Simulation summary

## defect chalcopyrite MnGa2S4
HSE06 hybrid DFT results
theoretical least direct gap: 3.52 eV
theoretical band gap with spin-orbit coupling: 3.51 eV
experiment: band gap = 3.75 eV (single crystal, along c, spectroscopic ellipsometry)

## CeZr3O8 (space group I-42m)
HSE06 hybrid DFT results
theoretical least direct gap: 3.90 eV

## rhombohedral yttrium indium telluride YInTe2 (space group R-3m)
HSE06 hybrid DFT results
theoretical least direct gap: 1.37 eV

## CuAs2O6 (space group C2/m)
r2SCAN+U results
theoretical least direct gap: 2.04 eV

## monoclinic Ba(BrO3)2 (space group C2/c)
HSE06 hybrid DFT results
theoretical least direct gap: 6.20 eV
theoretical band gap with spin-orbit coupling: 6.16 eV
density: 3.85 g/cm³
energy above competing phases: 186 meV/atom

## orthorhombic gallium aluminum nitride Ga2AlN3 (space group Imm2)
HSE06 hybrid DFT results
theoretical least direct gap: 3.81 eV
experiment: Ga2AlN3 (alloy, P63mc): band gap = 4.09 eV (film, photoluminescence peak)

## monoclinic Zn3SeS2 (space group Cc)
HSE06 hybrid DFT results
theoretical least direct gap: 2.99 eV
theoretical band gap with spin-orbit coupling: 2.92 eV

## monoclinic K2Ca6Si4O15 (space group P2/c)
HSE06 hybrid DFT results
theoretical least direct gap: 6.66 eV

## orthorhombic LiIn2S3Br (space group Ima2)
HSE06 hybrid DFT results
theoretical least direct gap: 3.02 eV
theoretical band gap with spin-orbit coupling: 2.95 eV

## monoclinic strontium hafnium sulfide Sr2Hf3S8 (space group C2/m)
HSE06 hybrid DFT results
theoretical least direct gap: 2.72 eV
theoretical band gap with spin-orbit coupling: 2.61 eV

## Ge2TeS (space group P21/m)
HSE06 hybrid DFT results
theoretical least direct gap: 1.14 eV
theoretical band gap with spin-orbit coupling: 0.83 eV

## tetragonal rubidium mercury tin telluride Rb2HgSnTe4 (space group I-42m)
HSE06 hybrid DFT results
theoretical least direct gap: 1.58 eV

## tetragonal thallium cadmium tin telluride Tl2CdSnTe4 (space group I-42m)
HSE06+D3 results
theoretical least direct gap: 0.66 eV
theoretical band gap with spin-orbit coupling: 0.38 eV
density: 7.81 g/cm³
energy above competing phases: -23 meV/atom

## orthorhombic Zn2SiO5 (space group Imm2)
HSE06 hybrid DFT results
theoretical least direct gap: 4.45 eV

## orthorhombic barium aluminum antimonide Ba3AlSb3 (space group Cmce)
HSE06 hybrid DFT results
theoretical least direct gap: 0.98 eV

## monoclinic Ga2S3 (space group Cc)
HSE06 hybrid DFT results
theoretical least direct gap: 2.96 eV
theoretical band gap with spin-orbit coupling: 2.95 eV
experiment: optical gap = 3.44 eV (α, monoclinic)